LuRhIn (Pnma): calculated and measured properties

### Volume
| source | value | notes |
|---|---|---|
| r²SCAN | 20.26 Å³/atom | calculated |
| PBE | 20.78 Å³/atom | calculated |
| experiment | 20.16 Å³/atom | diffraction |